With HSE06, we obtain for CsLiN$_{2}$H$_{4}$S$_{2}$O$_{6}$ [#2] an ε$_{inf}$ of 2.27, a RI of 1.51, a birefringence of 0.011, an electronic zero-frequency reflectivity R(0) of 0.041 and an electronic polarizability of 14.4 Å³ per formula unit.
Calculations on layered double perovskite Cs$_{4}$CdSb$_{2}$Cl$_{12}$ with HSE06 yield an ε$_{inf}$ of 3.25, a RI of 1.80, a birefringence of 0.003, an electronic zero-frequency reflectivity R(0) of 0.082 and an electronic polarizability of 61.0 Å³ per formula unit.
With r2SCAN, we obtain for NaPr(SeO$_{4}$)$_{2}$ [#2] an ε$_{inf}$ of 2.93, a phonon contribution to the static permittivity of 5.46, a RI of 1.71, a birefringence of 0.063, an electronic zero-frequency reflectivity R(0) of 0.069 and an electronic polarizability of 16.0 Å³ per formula unit.
With r2SCAN, we obtain for LuBiO$_{3}$ [#148] an ε$_{inf}$ of 5.06, a phonon contribution to the static permittivity of 23.0, a RI of 2.25, a birefringence of 0.060, an electronic zero-frequency reflectivity R(0) of 0.148 and an electronic polarizability of 10.2 Å³ per formula unit.
Calculations on thallium cobalt trichloride (TlCoCl$_{3}$) [#194] with r²SCAN+U and HSE06 yield an ε$_{inf}$ of 3.71, a RI of 1.93, a birefringence of 0.025, an electronic zero-frequency reflectivity R(0) of 0.100, an electronic polarizability of 14.0 Å³ per formula unit and a wavenumber of the highest-lying longitudinal polar phonon of 279 cm-1.
As measured, SiC (P63mc) has an electronic permittivity of 6.56 (4H, in the basal plane) and a refractive index of 2.698 (4H, at 498 nm). As measured, SiC (4-layer polytype, P63mc) has a size of the birefringence of 0.0543 (doped, at 584 nm, interference fringes in a prism). With r2SCAN, we obtain for 4H-carborundum an ε$_{inf}$ of 6.62, a phonon contribution to the static permittivity of 3.34, a RI of 2.57, a birefringence of 0.050, an electronic zero-frequency reflectivity R(0) of 0.194 and an electronic polarizability of 3.22 Å³ per formula unit.
With r²SCAN+U and HSE06, we obtain for KCoP$_{3}$O$_{9}$ [#188] an ε$_{inf}$ of 2.45, a phonon contribution to the static permittivity of 2.91, a RI of 1.57, a birefringence of 0.004, an electronic zero-frequency reflectivity R(0) of 0.049 and an electronic polarizability of 14.6 Å³ per formula unit.
With HSE06, we obtain for Mg$_{4}$CdS$_{5}$ [#156] an ε$_{inf}$ of 3.99, a RI of 2.00, a birefringence of 0.015, an electronic zero-frequency reflectivity R(0) of 0.111 and an electronic polarizability of 27.7 Å³ per formula unit.
Calculations on AgBi2NbO6 [P21/c] with r2SCAN (remark: has imaginary modes) yield an ε$_{inf}$ of 6.26, a RI of 2.50, a birefringence of 0.130, an electronic zero-frequency reflectivity R(0) of 0.184, an electronic polarizability of 22.4 Å³ per formula unit and a wavenumber of the highest-lying longitudinal polar phonon of 744 cm-1.
Calculations on CaCuScTe$_{2}$Se [#63] with r2SCAN yield an ε$_{inf}$ of 10.2, a phonon contribution to the static permittivity of 12.4, a RI of 3.19, a birefringence of 0.212, an electronic zero-frequency reflectivity R(0) of 0.273 and an electronic polarizability of 26.6 Å³ per formula unit.
Calculations on Zn$_{2}$NiAsO$_{6}$ [#15] with HSE06 yield an ε$_{inf}$ of 4.56, a RI of 2.13, a birefringence of 0.308, an electronic zero-frequency reflectivity R(0) of 0.131 and an electronic polarizability of 13.3 Å³ per formula unit.
Calculations on LiCaSb [#62] with r2SCAN yield an ε$_{inf}$ of 9.03, a phonon contribution to the static permittivity of 7.64, a RI of 3.01, a birefringence of 0.039, an electronic zero-frequency reflectivity R(0) of 0.251 and an electronic polarizability of 12.8 Å³ per formula unit.
With HSE06, we obtain for SrCa$_{8}$Bi$_{6}$ [#148] an ε$_{inf}$ of 8.45, a RI of 2.91, a birefringence of 0.177, an electronic zero-frequency reflectivity R(0) of 0.238 and an electronic polarizability of 91.8 Å³ per formula unit.
With r2SCAN, we obtain for AgBiZnF$_{6}$ [#163] (remark: has imaginary modes) an ε$_{inf}$ of 2.78, a RI of 1.67, a birefringence of 0.102, an electronic zero-frequency reflectivity R(0) of 0.063, an electronic polarizability of 12.2 Å³ per formula unit and a wavenumber of the highest-lying longitudinal polar phonon of 425 cm-1.
Calculations on BaGeSi3O9 [P-6c2] with HSE06 yield an ε$_{inf}$ of 2.73, a RI of 1.65, a birefringence of 0.019, an electronic zero-frequency reflectivity R(0) of 0.060 and an electronic polarizability of 15.7 Å³ per formula unit.
In the lab, Cu3TaS4 (P-43m) shows a refractive index of 2.19 (film, at 852 nm, optical interference fringes). With r2SCAN, we obtain for sulvanite-type copper tantalum sulfide [#215] an ε$_{inf}$ of 5.81, a phonon contribution to the static permittivity of 0.29, a RI of 2.41, a birefringence of 0.000, an electronic zero-frequency reflectivity R(0) of 0.171 and an electronic polarizability of 24.4 Å³ per formula unit.